First-principles data

Crystal  Symmetry  System  Functional  Remark  Volume [Å³/atom]  measured
Rh₃ReAs₄  Pm  -  AM05  -  15.6  -
Sn₃Cd₂S₅  R3m  -  rev-vdW-DF2  -  25.7  -
Ag₆GeSO₈  I4₁/amd  -  MACE-MPA-0 (machine-learned potential)  -  14.7  volume 14.42 Å³/atom (diffraction)
ScNiGa  P-62m  +3% strain applied along the [1-100] axis  DFT (PBEsol)  -  15.2  -
SrIr2P2  I4/mmm  -3% uniaxial strain along [110]  SG4  -  17.9  -
LaNiSb  P6₃/mmc  -  BEEF-vdW  -  24.2  -
Ru3Ni2Al5  P2/m  -  r2SCAN meta-GGA  -  12.7  -
ZrMo₂SiC₄  P3m1  (11-20) plane strained biaxially by -0.5%  PET-OMAD-S (machine-learned potential)  -  12.7  -
Cd₄SnSiO₈  P2/m  -  r2SCAN meta-GGA  -  11.9  -
Mo₇Co  Im-3m  -  r²SCAN+rVV10  -  15.1  -
CsHgZnSe2  Cmme  -  MACE-MPA-0 (machine-learned potential)  -  35.1  -
TaMo₃Ru₁₀Co₂  I4/mmm  -  N12  -  13.6  -
Hg₈S₆TeSe  Pm  -  Stillinger-Weber (force field)  -  26.4  -
Ba₄Ir₄Ga₂SiGe  I4mm  -  PET-OMat-S (machine-learned potential)  -  27.6  -
NaCl-type cadmium telluride  -  (110) plane strained biaxially by +1.5%  r2SCAN meta-GGA  -  28.6  unstrained CdTe (F-43m): volume 34.01 Å³/atom (diffraction)
Hg₃Be₂Se₄Te  R3m  -  HISS  -  25.1  -
hexagonal mercuric oxide  -  +2% strain applied along the [11-20] axis  HSE06+D3  doubtful: two programs disagree under rev-vdW-DF2  17.4  unstrained HgO (Imm2): volume 16.13 Å³/atom (diffraction)
Cd3Hg2STe4  R3m  -  DFT (PBEsol)  -  32.3  -
Nb₂NiAl₃  R-3m  -  DFT (PBEsol)  -  14.6  -
Sr₂Co₂In  Immm  moments aligned ferromagnetically  r2SCAN meta-GGA  -  25.3  -
NbCo₆Ti₅  Cmmm  -  SevenNet-0 (machine-learned potential)  -  13.5  -
ordered Ge₀.₇₅Si₀.₂₅  Pmma  -  MACE-MPA-0 (machine-learned potential)  -  22.5  -
Mg₄PdAu₂  R-3m  -  PET-OMat-S (machine-learned potential)  -  19.1  -
NiFe3O6  Cmmm  -1.5% uniaxial strain along [001]  HSE06 hybrid DFT  -  10.3  -
Ca2Pt2In  Immm  -  DFT (PBEsol)  -  22.0  -
Ge₃Bi₂Se₆  R3m  P = 0.5 GPa  r²SCAN+rVV10  -  25.3  -
pyrite-type lead dioxide  -  +1% strain applied along the [111] axis  DFT (PBEsol)  -  12.9  unstrained PbO2 (P42/mnm): volume 13.88 Å³/atom (diffraction)
Al6NAs5  R3  -  HSE06 hybrid DFT  -  20.0  -
Ga₆AlAs₆Sb  R3m  -  r2SCAN meta-GGA  -  23.6  -
TiMo₇  Cmmm  (100) plane strained biaxially by -1%  DFT (PBEsol)  -  15.2  -
Li₂MnTeO₆  R3  parallel spins  DFT (PBEsol)  -  9.4  -
LaLuTa₂N₄O₂  Fmm2  -  MACE-MPA-0+D3(BJ) (machine-learned potential)  -  12.6  -